| Crystal | Symmetry | Functional | Result | observed |
|---|---|---|---|---|
| Br8 Cs1 Pb2 V1 | P$\bar{1}$, no. 2 | DFT-HSE06 | calculated band gap 2.47 eV | - |
| Br14 Cs6 Fe3 | P1, no. 1 | r2SCAN+U+rVV10 shifted to the HSE06 gap | refractive index at 589 nm (at 4° from a) 1.87; refractive index at 589 nm (at 6° from c) 1.94; refractive index at 589 nm (nearly perpendicular to the ac plane) 1.94 | - |
| Ir1 La5 Ru2 | I4/mcm, no. 140 | DFT-r2SCAN | interband ε2 (0.5 eV) 79; interband ε2 (0.75 eV) 59; interband ε2 (1 eV) 46; interband ε2 (1.25 eV) 39; interband ε2 (1.5 eV) 36; interband ε2 (2 eV) 26 | - |
| Bi1 Ca1 | P6$_{3}$/mmc, no. 194 | r2SCAN+rVV10 | absorption of a small sphere in water (400 to 700 nm) 17 μm²/μm³; absorption of a small sphere in water (700 to 1350 nm) 0.54 μm²/μm³ | - |
| Al1 Ti1 Zr2 | Fm$\bar{3}$m, no. 225 | DFT-r2SCAN | reflectance (450 nm) 52 %; reflectance (550 nm) 52 %; reflectance (633 nm) 49 %; reflectance (650 nm) 49 % | - |
| Au1 Br2 Cl1 K4 | P2/m, no. 10 | r2SCAN+rVV10 | field gradient Vzz (Cl) -0.25 ×10²¹ V/m²; field gradient's asymmetry (Cl) 0.60; quadrupole coupling size (Cl) 0.489 MHz; highest NQR line (Cl) 0.258 MHz | - |
| Ca1 Np1 Pd1 Se3 | P2$_{1}$/m, no. 11 | DFT-r2SCAN | states at the Fermi level per eV per atom of its element (Ca 3d) 0.026; states at the Fermi level per eV per atom of its element (Pd 4d) 0.23; states at the Fermi level per eV per atom of its element (Np 6d) 0.040; states at the Fermi level per eV per atom of its element (Np 5f) 0.75; states at the Fermi level per eV per atom of its element (Se 4p) 0.11 | - |
| Cu2 Si2 Sr1 | I4/mmm, no. 139 | DFT-r2SCAN | volume 17.2 Å³ per atom | volume 17.64 Å³/atom (diffraction) |
| ZrNiZnAl | F-43m | DFT-r2SCAN | energy of formation -0.47 eV per atom | - |
| Rb2K3OsO6 | C2/m | DFT-r2SCAN | mean electron mass 6.40 electron masses | - |
| Ga1 Ru5 Ti6 | Immm, no. 71 | DFT-r2SCAN | mean interband ε2 from 800 to 2500 nm 33 | - |
| K1 Tl1 | P6$_{3}$/mmc, no. 194 | DFT-r2SCAN | colour CIELAB (L*) 84; colour CIELAB (a*) -5; colour CIELAB (b*) 18; colour CIELAB (C*) 18 | - |
| CsPuBr2Cl6 | P-1 | r2SCAN+U | other spins edge below the valence band top 0.02 eV; other spins edge above the conduction band bottom 0.83 eV | - |
| CrB-type molybdenum monoboride | - | DFT-r2SCAN | mean interband ε2 from 800 to 2500 nm 37 | - |
| C$_{15}$H$_{11}$IO$_{4}$ | P$\bar{1}$, no. 2 | r2SCAN+rVV10 | electrons per atom (filled shells, C 2p) 2.7; band centre from the valence band top (filled shells, C 2p) -5.09 eV; electrons per atom (filled shells, H 1s) 0.7; band centre from the valence band top (filled shells, H 1s) -5.75 eV; electrons per atom (filled shells, O 2p) 4.4; band centre from the valence band top (filled shells, O 2p) -4.22 eV | - |
| Ga1 La2 P1 | Cmcm, no. 63 | r2SCAN+rVV10 | interband ε2 (0.5 eV) 27; interband ε2 (0.75 eV) 11; interband ε2 (1 eV) 7.3; interband ε2 (1.25 eV) 9.8; interband ε2 (1.5 eV) 13; interband ε2 (2 eV) 11 | - |